DFT results

trigonal ZrTiS4 (P-3m1), -2.4% biaxial strain in the (0001) plane by LDA (remark: doubtful: the gap is so narrow that the bands may be crossed or inverted) => calculated VBM–CBM gap 0.02 eV
tetragonal Al2RhPt (P4/mmm), at 12 GPa by GGA-PBEsol => density of states N(E) averaged over approximately E_F ± 0.2 eV 0.389 states/eV per atom
SnGeO4 (I41/a) by HSE06@PBE => calculated VBM–CBM gap 2.55 eV
orthorhombic VHfSiGe (Pmm2), on the lattice of TiVSiGe by revPBE => density of states N(E) averaged over approximately E_F ± 0.2 eV 0.582 states/eV per atom
monoclinic ZnPbO2 (P21/m) by rVV10 => calculated minimum vertical band gap 1.554 eV
monoclinic AlGaO3, -3% biaxial strain in the (001) plane by vdW-DF2 => harmonic average of the effective mass of holes over crystal directions 2.401 m_e
hexagonal tin dioxide (P6222), at 4 GPa by MS2 => average volume per atom 20.8 A^3/atom [measured: SnO2 (P42/mnm) at ambient pressure: volume = 11.97 Å³/atom (diffraction)]
orthorhombic ZnHgSeTe (Amm2) by GGA-PBEsol => ΔE_f -0.14 eV/atom
Pb2TaSnO6 (P4/mmm) by LDA => density of states N(E) averaged over approximately E_F ± 0.2 eV 0.356 states/eV per atom
trigonal Zn2Be2S3Se (P3m1) by GGA-PBEsol (remark: without LO-TO splitting) => highest phonon wavenumber at q = 0 (without LO–TO splitting) 609 cm⁻¹
monoclinic SiGe (C2/c), at 2 GPa by r²SCAN (remark: doubtful) => electron band mass 0.26 m_e
orthorhombic Sn2SSe (Pmn21) by HSE06@PBE => calculated VBM–CBM gap 1.00 eV